{"compound": "WMo2 intermetallic", "space_group": "#164", "system": "(10-10) face, 7.7-Å-thick slab", "method": "PBEsol", "computed band gap [eV]": 0.00}
{"compound": "InAlGa2O6", "space_group": "Cm", "method": "PBE", "computed band gap [eV]": 2.08}
{"compound": "calcium magnesium silicide(001) surface", "space_group": "#62", "system": "8.2-Å-thick slab", "method": "HSE06", "computed band gap [eV]": 0.51, "lab value": "bulk CaMgSi (Pnma): band gap 0.26 eV (photoemission)"}
{"compound": "MgAg2C2O6", "space_group": "#2", "method": "r2SCAN+rVV10", "computed band gap [eV]": 1.87}
{"compound": "ZrTiN2 (zirconium titanium nitride)", "space_group": "#59", "system": "(010) face, 6.6-Å-thick slab", "method": "r2SCAN", "computed band gap [eV]": 0.00}
{"compound": "Al3GaP4 (aluminum gallium phosphide)", "space_group": "#215", "method": "GW (G0W0 from PBE)", "computed band gap [eV]": 2.20}
{"compound": "rock-salt sodium bromide", "space_group": "#225", "method": "HSE06", "computed band gap [eV]": 5.28, "lab value": "band gap 7.4 eV"}
{"compound": "delafossite RhCuO2(10-10) surface", "space_group": "#166", "system": "5.3-Å-thick slab", "method": "SCAN", "computed band gap [eV]": 0.00, "lab value": "bulk RhCuO2 (3-layer polytype, R-3m): band gap 1.9 eV (powder, absorption edge in diffuse reflectance)"}
{"compound": "Hf2TiMoC4 (hafnium titanium molybdenum carbide)", "space_group": "#12", "system": "(010) face, 7.9-Å-thick slab", "method": "r2SCAN", "computed band gap [eV]": 0.00}
{"compound": "TaNbO5 (tantalum niobium oxide)", "space_group": "#31", "system": "(100) face, 9.6-Å-thick slab", "method": "HSE06@PBE", "computed band gap [eV]": 4.11}
{"compound": "SnZnMgGeO6", "space_group": "#146", "method": "HSE06@PBE", "computed band gap [eV]": 4.16}
{"compound": "TiSiO4", "space_group": "Cmmm", "system": "(100) surface, 9.4 Å film", "method": "PBEsol", "computed band gap [eV]": 0.74}
{"compound": "AlBN2(010) surface", "space_group": "#26", "system": "5.0-Å-thick slab", "method": "PBE", "computed band gap [eV]": 2.09}
{"compound": "Sc2AlN3 (scandium aluminum nitride)", "space_group": "#63", "method": "PBE", "computed band gap [eV]": 0.36}
{"compound": "CdZnGeSiO6", "space_group": "#146", "method": "HSE06@PBE", "computed band gap [eV]": 4.19}
{"compound": "NaAuTe", "space_group": "P63/mmc", "system": "(11-20) surface, 4.7 Å film", "method": "HSEsol", "computed band gap [eV]": 1.20}